Simulation summary

When Sn (I41/amd) is measured, the volume is 27.06 Å³/atom (298 K, diffraction).
Q: What does DFT (PBEsol) give for hexagonal diamond Sn (space group P63/mmc)?
A: The V/N is 35 Å³/atom.

Task: estimate the DFT (PBE) result for karrooite (MgTi2O5) (space group Cmcm) (+3% biaxial strain in the (001) plane, other dimensions held).
Answer: mean nearest-neighbour distance 1.937 angstrom, minimum first-shell distance around Ti 1.841 angstrom and maximum first-shell bond length around titanium 2.249 angstrom